GaVI3 (space group Cmcm)
functional: r²SCAN+rVV10
effective mass of electrons: 1.74 m0

La4Bi2O9 (space group P1)
functional: HSE06
theoretical band gap: 3.61 eV

GeAs4Se8 (space group F-43m)
functional: r²SCAN+rVV10
total magnetic moment per atom: 0.00 μB/atom

BaSn30MoSe32 (space group P1)
functional: r²SCAN+rVV10
V/N: 27.1 Å³ per atom

K2MgBr4 (space group I4/mmm)
functional: r²SCAN
r2SCAN-calculated ε_inf: 2.75

RhIn2 (space group P4/mmm), (100) surface, sites: 2
functional: the study of adsorption in the RPA (on RPBE's orbitals and structures)
RPA energy of CO bound to a single surface atom minus that at its lowest-energy other site: -0.38 eV

MgSc2Se4 (space group Cmcm)
functional: HSE06
theoretical minimum direct band gap: 1.75 eV
experimental value: MgSc2Se4 (Fd-3m): optical gap = 2.3 eV (a weak edge, below a stronger one near 2.8 eV, at 295 K, from a Tauc plot of absorption, on a powder)

MnBeZn14Ge16As24P8 (space group P1)
functional: r²SCAN
modulus of rigidity: 46 GPa
elastic modulus: 114 GPa

Li2MnHfO4 (space group P41)
functional: r²SCAN+U
density ρ: 6.13 g/cc
E_compound − E_competing phases: 50 meV/atom

ScZrC (space group F-43m)
functional: r²SCAN
modulus of rigidity: 61 GPa
elastic modulus: 154 GPa

CaBe2Sb2 (space group P-3m1)
functional: r²SCAN+rVV10
total magnetic moment per atom: 0.00 μB/atom

Sc4Ru3Sn (space group P4/mmm)
functional: PBEsol
V/N: 17.2 Å³ per atom

YIn7Ge7O24(CO4) (space group P1)
functional: r²SCAN
E_f: -1.88 eV per atom

Fe8AuAl (space group Pmma)
functional: r²SCAN
maximum local magnetic moment: 3.11 Bohr magnetons
saturation magnetization: 1.95 T
magnitude of the spin polarisation of the Fermi-level density of states: 47 %
ferromagnetic stabilization energy relative to the lowest competing magnetic order: 44 meV per magnetic atom

CoTe2 (space group Pbcn)
functional: r²SCAN
density ρ: 7.81 g/cc
E_compound − E_competing phases: 31 meV/atom
energy of cohesion: 3.23 eV per atom
electronic density of states at the Fermi level N(EF): 0.32 per eV per atom
experimental value: CoTe2 (marcasite, Pnnm): density = 8 g/cm³ (from X-ray cell), cohesive energy = 3.1 eV per atom (atomization enthalpy at 298 K, emf cell)

LiTaAl2 (space group P4/mmm)
functional: PBEsol
V/N: 15.2 Å³ per atom

Cu31O16 (space group R-3m)
functional: r²SCAN
total magnetic moment per atom: 0.00 μB/atom

Rb2Nb34Sb9Te4I2 (space group Imm2)
functional: r²SCAN+rVV10
density ρ: 7.67 g/cc
E_compound − E_competing phases: 45 meV/atom
energy of cohesion: 5.74 eV per atom
electronic density of states at the Fermi level N(EF): 0.42 per eV per atom

LaPt2Si2 (space group P4/nmm)
functional: r²SCAN
total magnetic moment per atom: 0.00 μB/atom

Mg3HgSe4 (space group P-43m)
functional: DD-r²SCANH with spin-orbit coupling
difference between the lowest direct and fundamental band gaps (E_dir − Eg) in DD-r2SCANH: 0.00 eV

Ba2NiIrO6 (space group I4/mmm)
functional: r²SCAN+U
compression modulus: 138 GPa

Cs16Rb8La8H4OF42 (space group P1), (101) surface
functional: r²SCAN
γ_surf: 0.27 J/m2

MgTiTeO6 (space group P42nm)
functional: r²SCAN
total magnetic moment per atom: 0.00 μB/atom

K2Mo3O10 (space group C2/c)
functional: r²SCAN0
theoretical minimum direct band gap: 6.08 eV
density ρ: 3.61 g/cc
E_compound − E_competing phases: -4 meV/atom
experimental value: density = 3.6 g/cm³ (single crystal, experimental density, direct density measurement)

Ga2AsTe (space group P-3m1)
functional: r²SCAN+rVV10
theoretical band gap: 0.54 eV

CdZnSn2O6 (space group R3)
functional: r²SCAN
density ρ: 6.99 g/cc
E_compound − E_competing phases: 38 meV/atom
energy of cohesion: 4.28 eV per atom

Y2O2(SO4) (space group C2/c)
functional: r²SCAN
E_f: -2.95 eV per atom

FeGaB (space group Cmcm)
functional: r²SCAN
density ρ: 7.35 g/cc
E_compound − E_competing phases: 178 meV/atom
energy of cohesion: 4.56 eV per atom
electronic density of states at the Fermi level N(EF): 0.25 per eV per atom

Co2ZrIn(311) surface (space group Fm-3m)
functional: r²SCAN
work function φ: 3.95 eV

calcite-type GaBO3(10-14) surface
functional: r²SCAN
VBM depth below vacuum: 7.78 eV

BiCu15CdZn8Ge7S32 (space group P-4)
functional: r²SCAN
E_f: -0.55 eV per atom

Ca16Si3Sb2Te7 (space group P1), neutral Te vacancy
functional: r²SCAN+rVV10
ΔM_tot per vacancy: 0.00 Bohr magnetons